{"compound": "tetragonal TiO₂ (titania)", "space_group": "I4/mmm", "method": "r2SCAN meta-GGA", "E_above_hull [meV atom⁻¹]": 44, "E_coh [eV/atom]": 6.74, "density ρ [g cm⁻³]": 3.73, "observed": "TiO2 (phase not stated): cohesive energy = 6.45 eV per atom (heats of formation); TiO2 (tetragonal): density = 4.24 g/cm³ (X-ray)"}
{"compound": "monoclinic calcium iron fluoride (CaFeF₅)", "space_group": "C2/c", "method": "r²SCAN+U", "slope of Eg versus pressure [meV/GPa]": -5.3, "computed bandgap volume deformation potential αV [eV]": 0.41, "computed slope of the minimum direct gap vs. ln(V/V0) [eV]": 0.42, "d ln μ/d ln V of the magnetic moment μ": 0.02, "bulk modulus (K) [GPa]": 78.2}
{"compound": "Ag8SiTe6", "space_group": "Pmn21", "method": "r²SCAN+rVV10", "EFG tensor eigenvalue Vzz for Si [×10²¹ V/m²]": 0.41, "EFG asymmetry (Si)": 0.88}
{"compound": "tetragonal cerium magnesium silicide (Ce₂MgSi₂)", "space_group": "P4/mbm", "method": "r2SCAN meta-GGA", "N_5d(EF) of Ce in states/(eV·Ce atom)": 0.49, "N_4f(EF) of Ce in states/(eV·Ce atom)": 0.91, "N_3p(EF) of Si in states/(eV·Si atom)": 0.094}
{"compound": "orthorhombic Mg-Sn-Bi compound Mg₁₄SnBi", "space_group": "Amm2", "system": "Mössbauer signal from 119Sn nuclei", "method": "r2SCAN meta-GGA", "isomer shift at Sn nuclei (CaSnO₃ or SnO₂ standard) [mm/s]": 2.46, "Mössbauer quadrupole splitting of tin [mm/s]": -0.98, "EFG tensor eigenvalue Vzz for Sn [×10²¹ V/m²]": 11.7, "EFG asymmetry (Sn)": 0.20}
{"compound": "rhombohedral La₈AsSe₃S₄", "space_group": "R3̄m", "method": "r²SCAN+rVV10", "R at λ = 450 nm [%]": 20, "R at λ = 550 nm [%]": 11, "R at λ = 633 nm [%]": 33, "R at λ = 650 nm [%]": 42}
{"compound": "monoclinic C₁₅H₁₀F₃NO₂", "space_group": "P2₁", "method": "r²SCAN+rVV10", "conduction-band density-of-states effective mass [m_0]": 8.5, "effective density of states at the conduction band edge at room temperature [cm^-3]": 6.2e+20, "gap to the next-higher conduction band [eV]": 0.00, "hole effective mass mh* [m_0]": 2.7, "valence-band density-of-states effective mass [m_0]": 3.8, "effective density of states in the valence band at room temperature [cm^-3]": 1.8e+20}
{"compound": "tetragonal platinum chromium tantalum oxide (PtCrTaO₆)", "space_group": "P4₂nm", "method": "r²SCAN+U", "slope of Eg versus pressure [meV/GPa]": 1.2, "computed bandgap volume deformation potential αV [eV]": -0.28, "computed slope of the minimum direct gap vs. ln(V/V0) [eV]": -0.11, "d ln μ/d ln V of the magnetic moment μ": 0.24, "bulk modulus (K) [GPa]": 244}
{"compound": "cubic InO(OH) (indium oxide hydroxide)", "space_group": "P2₁3", "method": "HSE06 hybrid DFT", "computed bandgap energy [eV]": 3.35, "observed": "InO(OH) (Pmn21): optical gap = 3.7 eV (at an unstated temperature, by diffuse reflectance, on a powder)"}
{"compound": "ScPdZnIn", "space_group": "F-43m", "method": "r2SCAN meta-GGA", "N_3d(EF) of Sc in states/(eV·Sc atom)": 0.85, "N_4d(EF) of Pd in states/(eV·Pd atom)": 0.17, "N_3d(EF) of Zn in states/(eV·Zn atom)": 0.012, "N_5s(EF) of In in states/(eV·In atom)": 0.024, "N_5p(EF) of In in states/(eV·In atom)": 0.32}
{"compound": "CuBeGaSe3", "space_group": "Cm", "method": "GW (G0W0@r²SCAN)", "QP weight at the VBM": 0.73, "Z_CBM": 0.80}
{"compound": "orthorhombic La₂GeAs", "space_group": "Cmcm", "method": "r²SCAN+rVV10", "σ_abs/V for a small spherical nanoparticle in water at λ = 400–700 nm [μm²/μm³]": 12, "σ_abs/V for a small spherical nanoparticle in water at λ = 700–1350 nm [μm²/μm³]": 6.8}